Calculated properties

formula & symmetry & experiment & method & computed band gap [eV] \\
\hline
SrO$_2$ (strontium peroxide) & Cmce & - & rev-vdW-DF2 & 3.23 \\
β-tin monosulfide & Cmcm & SnS (alpha-SnS, orthorhombic Pnma): band gap 1.05 eV & HSE06+D3 & 0.32 \\
fluorite zirconia & - & band gap 5.8 eV (cubic fluorite, indirect) & r2SCAN+rVV10 & 3.89 \\
AgCl2 & I41/amd & - & rev-vdW-DF2 & 0.00 \\
GaIrSe3 & Pnma & - & TASK & 1.90 \\
Ag$_4$Hg$_3$ZnAu$_4$O$_{16}$ & P-4 & - & r2SCAN+rVV10 & 0.84 \\
AgAu4I4Br & I212121 & - & HSEsol & 2.53 \\
B2AsP & I-42d & - & HSEsol & 1.79 \\